{"compound": "GeSi3", "space_group": "P2/m", "system": "on the lattice of SnSi3", "method": "DFT-r2SCAN", "mean distance to the nearest neighbour [Å]": 2.455, "mean distance from the Ge site to its 4 nearest neighbours [Å]": 2.504}
{"compound": "CsCl-type RhIn", "method": "DFT-r2SCAN", "volume [Å³ per atom]": 16.5, "experiment": "volume = 16.32 Å³/atom (diffraction)"}
{"compound": "PtPb4", "space_group": "P4/nbm", "system": "at 6 GPa", "method": "DFT-PBEsol", "lattice constant a [Å]": 6.571, "lattice constant c [Å]": 5.665, "density [g/cm³]": 13.90, "mean distance to the nearest neighbour [Å]": 2.843, "shortest distance from Pb to its first shell of neighbours [Å]": 2.843, "longest distance from Pb to its first shell of neighbours [Å]": 3.657, "experiment": "PtPb4 (P4/nbm) at ambient pressure: a = 6.66, c = 5.97 Å"}
{"compound": "WReO₆", "space_group": "P4/mmm", "system": "+3% uniaxial strain along [001]", "method": "AM05", "density of states within about 0.2 eV of the Fermi level [states/eV per atom]": 0.167, "energy relative to the unstrained cell [meV/atom]": 22.76, "uniaxial stress, positive in tension [GPa]": 16.96}